Within B3LYP, hexagonal palladium silicide is found to have a magnetic moment of 0.00 μB/atom.
cubic tricobalt tetroxide was studied in optB86b-vdW (remark: in its own antiferromagnetic order), where its magnetic moment equals 0.00 μB/atom.
Within r²SCAN+D4, Magnéli phase V5O9 in P-1 is found to have a magnetic moment of 0.50 μB/atom.
Within HSE06+D3, ytterbium hexaboride in Pm-3m is found to have a magnetic moment of 0.00 μB/atom.
Within vdW-DF-cx, A15 trichromium silicide is found to have a magnetic moment of 0.00 μB/atom.
Within r²SCAN+D4, Fe2BP3O12 in P63/m (remark: in its own antiferromagnetic order) is found to have a magnetic moment of 0.00 μB/atom.
Within LAK, chromium(III) fluoride in R-3c (remark: in its own antiferromagnetic order) is found to have a magnetic moment of 0.00 μB/atom.
cuprous chromite in R-3m was studied in r²SCAN+rVV10 (remark: in its own antiferromagnetic order), where its magnetic moment equals 0.00 μB/atom.
In experiments on Nd3Ni13B2 (phase not stated), the saturation moment per atom is 0.381 μB (4.2 K, at 9 T). Within vdW-DF-cx, Nd3Ni13B2 in P6/mmm (remark: 4f moments left out) is found to have a magnetic moment of 0.06 μB/atom.
Within RPBE, GdCd4O(BO3)3 in Cm (remark: in its own antiferromagnetic order) is found to have a magnetic moment of 0.00 μB/atom.
In the lab, EuTiO3 (I4/mcm) shows a saturation moment per atom of 1.386 μB (powder, in a saturating field, 1.3 K, saturation magnetisation above 1.4 T). Within vdW-DF2, EuTiO3 in Pm-3m (remark: in its own antiferromagnetic order) is found to have a magnetic moment of 0.00 μB/atom.
h-lutetium manganite in P6_3cm was studied in r²SCAN+D4, where its magnetic moment equals 0.27 μB/atom.